Computed values

Compound & Space group & System & Functional & Remark & Result & experimental value \\
\hline
HfMoTiN3 & Imm2 & +3% biaxial strain in the (001) plane & DFT (PBE) & - & D(E) averaged from about 0.2 eV below to about 0.2 eV above E_F 0.461 states/eV per atom; E_strained − E_unstrained 27.16 meV/atom; mean in-plane normal stress in the tension-positive convention 13.32 GPa & - \\
RuFe & Cmmm & at 16 GPa & LDA (VWN) & - & D(E) averaged from about 0.2 eV below to about 0.2 eV above E_F 1.336 states/eV per atom; mean Fermi speed 3.788 10⁵ m/s; DOS spin polarization near E_F -10.02 %; maximum local spin moment 2.401 μB & - \\
CdGa2Bi2 & Cmmm & - & PBE+D3(BJ) & - & D(E) averaged from about 0.2 eV below to about 0.2 eV above E_F 0.506 states/eV per atom & - \\
PbGeCSi & Pm & +0.5% biaxial strain in the (001) plane & DFT (PBEsol) & doubtful & D(E) averaged from about 0.2 eV below to about 0.2 eV above E_F 0.212 states/eV per atom & - \\
ZnCu2SnO5 & P3m1 & - & rev-vdW-DF2 & - & D(E) averaged from about 0.2 eV below to about 0.2 eV above E_F 0.552 states/eV per atom; DOS spin polarization near E_F -29.65 %; maximum local spin moment 0.235 μB & - \\
CoNiGeSi & P21 & +1.2% uniaxial strain along [010] & DFT (PBE) & - & D(E) averaged from about 0.2 eV below to about 0.2 eV above E_F 0.480 states/eV per atom; E_strained − E_unstrained 0.811 meV/atom; tension-positive uniaxial stress 1.817 GPa & - \\
CsCl-type ruthenium aluminide & - & +2% biaxial strain in the (001) plane & DFT (PBEsol) & - & D(E) averaged from about 0.2 eV below to about 0.2 eV above E_F 0.801 states/eV per atom; mean Fermi speed 5.489 10⁵ m/s; E_strained − E_unstrained 10.21 meV/atom; mean in-plane normal stress in the tension-positive convention 6.315 GPa & - \\
ZrWS3Se & P3m1 & - & GFN1-xTB (tight binding) & doubtful: it relaxed to a cell whose proportions differ from the given one's by over 8% & D(E) averaged from about 0.2 eV below to about 0.2 eV above E_F 0.221 states/eV per atom; arithmetic mean of the Voigt and Reuss shear moduli 23.64 GPa; modulus of elasticity (Hill average) 62.31 GPa; elastic stiffness constant C11 144.5 GPa; elastic stiffness constant C12 53.41 GPa; elastic stiffness constant C13 17.87 GPa & - \\
FeCo2MnNi4 & P-4m2 & - & LDA (VWN) & - & D(E) averaged from about 0.2 eV below to about 0.2 eV above E_F 1.120 states/eV per atom; DOS spin polarization near E_F -1.39 %; maximum local spin moment 2.640 μB & - \\
Co & Fm-3m & - & DFT (PBE) & - & D(E) averaged from about 0.2 eV below to about 0.2 eV above E_F 1.125 states/eV per atom; mean Fermi speed 3.795 10⁵ m/s; DOS spin polarization near E_F -73.66 %; maximum local spin moment 1.670 μB & Co (cubic close-packed (fcc), nanocrystalline, Fm-3m): ordered moment 1.8 μB (film, 21.6 nm, for Co, 300 K, SQUID magnetometry) \\
Sr2TiVO6 & P4/mmm & - & SCAN & - & D(E) averaged from about 0.2 eV below to about 0.2 eV above E_F 0.183 states/eV per atom; DOS spin polarization near E_F 99.55 %; maximum local spin moment 0.975 μB & - \\
In2O & Pn-3m & - & r2SCAN+D4 & - & D(E) averaged from about 0.2 eV below to about 0.2 eV above E_F 0.439 states/eV per atom & - \\